First-principles data

## Pb2TiSnO6(010) surface [Amm2], thickness t = 4.0 Å
LDA results
valence band maximum below the vacuum level: 5.50 eV

## ordered W0.5Mo0.5O3 [P21], Ta replacing W (TaW), on 1 of 4 sublattice sites
PBEsol results
length of lattice vector a: 3.892 Å
b-axis lattice constant: 7.579 Å
c-axis lattice parameter: 7.621 Å
average nearest-neighbor distance at the 6-coordinate dopant site: 1.977 Å
ΔV_atom/V_atom: 1.831 %

## 3R-tungsten disulphide, nanosheet, 1L
LDA results
valence band maximum below the vacuum level: 5.95 eV
observed: WS2 (R3m): ionisation energy = 5.74 eV (film, 1 layer)

## In2GaTe2Se [P3m1], (11-20) surface, 4.2 Å film
PET-OMAD-S (machine-learned potential) results
specific surface energy: 0.24 J m⁻²

## zinc telluride (ZnTe), (10-10)-cut slab, ~7 Å thick
r²SCAN results
E_vac − E_CBM: 3.15 eV

## Pt2Ge3 [Pnma]
PBEsol results
length of lattice vector a: 16.40 Å
b-axis lattice constant: 3.404 Å
c-axis lattice parameter: 6.205 Å
D_calc: 11.66 g/cm3
average nearest-neighbour interatomic distance: 2.496 Å
minimum interatomic distance: 2.480 Å

## ordered Sn0.5Si0.5O2 [Pc]
PBEsol results
remark: doubtful
directional harmonic mean hole mass ⟨1/mh*⟩⁻¹: 5.378 m₀

## YAl3N4 [Cm], (010) surface, 4.9 Å film
PBE results
specific surface energy: 1.41 J m⁻²